{"formula": "K4ZnP2", "sg": "R-3m", "xc": "LAK", "ΔEf [eV atom⁻¹]": -0.56}
{"formula": "Dy1 Li1 S2", "sg": "R-3m, #166", "xc": "PBEsol", "ΔEf [eV atom⁻¹]": -1.90}
{"formula": "Cl3 Nb1 Te1", "sg": "P-1, #2", "xc": "r2SCAN+rVV10", "ΔEf [eV atom⁻¹]": -1.26}
{"formula": "Cl4 Fe2 O3 Ru1", "sg": "Immm, #71", "xc": "r2SCAN+U+rVV10", "ΔEf [eV atom⁻¹]": -1.22}
{"formula": "Fe2Co", "sg": "Cmmm", "xc": "r2SCAN", "ΔEf [eV atom⁻¹]": -0.16}
{"formula": "Au2 Rb1", "sg": "Fd-3m, #227", "xc": "PBE", "ΔEf [eV atom⁻¹]": -0.20}
{"formula": "Ba3Nb6Si4O26", "sg": "P-62m", "xc": "r2SCAN", "ΔEf [eV atom⁻¹]": -3.10}
{"formula": "Mn1 Ni2 S2", "sg": "P-3m1, #164", "xc": "r2SCAN+rVV10", "ΔEf [eV atom⁻¹]": -0.50}
{"formula": "half-Heusler LiMgBi", "sg": "F-43m, #216", "xc": "r2SCAN", "ΔEf [eV atom⁻¹]": -0.36}
{"formula": "Au3 Rb3 Sb2", "sg": "R-3m, #166", "xc": "r2SCAN+rVV10", "ΔEf [eV atom⁻¹]": -0.51}
{"formula": "tsumoite (BiTe)", "xc": "r2SCAN+rVV10", "ΔEf [eV atom⁻¹]": -0.23, "observed": "formation enthalpy -34 kJ/mol, or -0.1762 eV/atom (298 K, EMF of concentration cells)"}
{"formula": "Cu2 Ge1 Te3", "sg": "Cc, #9", "xc": "r2SCAN+rVV10", "ΔEf [eV atom⁻¹]": -0.10, "observed": "Cu2 Ge1 Te3 (phase not stated): formation enthalpy -92 kJ/mol (298 K, EMF)"}
{"formula": "Bi4 Pd4 Zr3", "sg": "P-43m, #215", "xc": "PBE", "ΔEf [eV atom⁻¹]": -0.50}
{"formula": "U3ZrN4Te2", "sg": "P4/mmm", "xc": "r2SCAN", "ΔEf [eV atom⁻¹]": -1.65}
{"formula": "Ba1 O6 Pa2", "sg": "Pnma, #62", "xc": "r2SCANh", "ΔEf [eV atom⁻¹]": -3.80}
{"formula": "Eu2Si2O7", "sg": "C2/m", "xc": "r2SCAN", "ΔEf [eV atom⁻¹]": -3.15}
{"formula": "TiRhZn2", "sg": "Fm-3m", "xc": "r2SCAN", "ΔEf [eV atom⁻¹]": -0.43}
{"formula": "Hf5Re4Cu", "sg": "P4/nmm", "xc": "r2SCAN", "ΔEf [eV atom⁻¹]": -0.33}
{"formula": "Cu2 I2 Pd1 Te2", "sg": "P-3m1, #164", "xc": "r2SCAN+rVV10", "ΔEf [eV atom⁻¹]": -0.21}
{"formula": "NaU2Cl6", "sg": "P-3", "xc": "r2SCAN+U", "ΔEf [eV atom⁻¹]": -2.06}
{"formula": "Y3BO6", "sg": "Cmc21", "xc": "PBE0", "ΔEf [eV atom⁻¹]": -3.43}
{"formula": "Li2 O7 Sr1 Ta2", "sg": "Cmcm, #63", "xc": "r2SCAN", "ΔEf [eV atom⁻¹]": -3.05}
{"formula": "LiZr2Tl", "sg": "P4/mmm", "xc": "r2SCAN", "ΔEf [eV atom⁻¹]": -0.05}
{"formula": "Fe3Mo5N8", "sg": "R3m", "xc": "r2SCAN", "ΔEf [eV atom⁻¹]": -0.37}
{"formula": "Lu1 O3 Tm1", "sg": "R-3, #148", "xc": "r2SCAN", "ΔEf [eV atom⁻¹]": -3.87}
{"formula": "NaYTe2", "sg": "R-3m", "xc": "r2SCAN", "ΔEf [eV atom⁻¹]": -1.59}
{"formula": "orthorhombic YF3", "xc": "r2SCAN0", "ΔEf [eV atom⁻¹]": -4.61, "observed": "formation enthalpy -1770.8 kJ/mol, or -4.5883 eV/atom"}
{"formula": "F6 Mn1 Na2", "sg": "P-31m, #162", "xc": "r2SCAN+U+rVV10", "ΔEf [eV atom⁻¹]": -2.83}
{"formula": "Br4 Co1 K2", "sg": "P2_1/m, #11", "xc": "r2SCAN", "ΔEf [eV atom⁻¹]": -1.44}
{"formula": "Cs2CdGeI6", "sg": "Pm", "xc": "r2SCAN", "ΔEf [eV atom⁻¹]": -1.03}
{"formula": "Cs3 H1 O3 Sn2", "sg": "P-3m1, #164", "xc": "vdW-DF3-opt2", "ΔEf [eV atom⁻¹]": -1.24}
{"formula": "α-SrTa2O6", "xc": "r2SCAN+rVV10", "ΔEf [eV atom⁻¹]": -3.34}